Computed values

AlB2-type NbB2 (P6/mmm), +2% uniaxial strain along [11-20], other dimensions held / PBEsol / lowest q = 0 optical phonon frequency ν_opt (minus sign if imaginary): 405.7 1/cm / electron-phonon coupling constant λ: 0.702 / mean free path of electrons at 300 K: 7.325 nm [measured: unstrained NbB2 (P6/mmm): electron–phonon coupling constant = 0.36 (polycrystal, by McMillan's formula, McMillan formula from calorimetric Tc and Debye temperature)]
fcc Ag, (001) plane strained biaxially by +1.5% / SCC-DFTB (tight binding) (remark: doubtful: the k-mesh, or the interpolation on it, may be too coarse) / strain energy per atom: -1.087 meV/atom / mean in-plane stress (negative in compression): -0.117 GPa